Computed values

We ran PBEsol on WRuN (C2/m) and found that its atomic volume is 11.3 Å³/atom. When D022 MoNi3 (I4/mmm) is calculated with PBEsol, the atomic volume is 11.4 Å³/atom. As measured, MoNi3 (Pmmn) has a volume of 11.90 Å³/atom (diffraction). When ErZrTi2P2 (I4mm) is calculated with HSE12s (remark: doubtful), the atomic volume is 17.5 Å³/atom. We ran GAM on antiperovskite Ca3SnO (Pm-3m) and found that its atomic volume is 23.6 Å³/atom. In experiments on it, the volume is 22.59 Å³/atom (diffraction). When CsAuZnTe2 (Cmme) is calculated with HSE06, the atomic volume is 36.0 Å³/atom. We ran r2SCAN on Mo2SiGe (Cmmm) and found that its atomic volume is 14.8 Å³/atom. When PtGe2 (Pnnm) is calculated with r²SCAN+rVV10, the atomic volume is 17.5 Å³/atom. In the lab, it shows a volume of 17.39 Å³/atom (diffraction). When NaLiTe (F-43m) is calculated with PET-OMat-S (machine-learned potential), the atomic volume is 28.4 Å³/atom. When NaLiTe (Pnma) is measured, the volume is 25.07 Å³/atom (diffraction). When Cs2HfF6 (P-3m1) is calculated with PET-MAD-S 1.6 (machine-learned potential), the atomic volume is 19.3 Å³/atom. In the lab, it shows a volume of 19.65 Å³/atom (diffraction). When Nb6PtGa (Pm-3) is calculated with r2SCAN, the atomic volume is 17.3 Å³/atom. We ran LDA on In5Ge (P2/m) and found that its atomic volume is 24.1 Å³/atom. We ran HSE06 on CsKPdGe2 (P-6m2) and found that its atomic volume is 43.5 Å³/atom.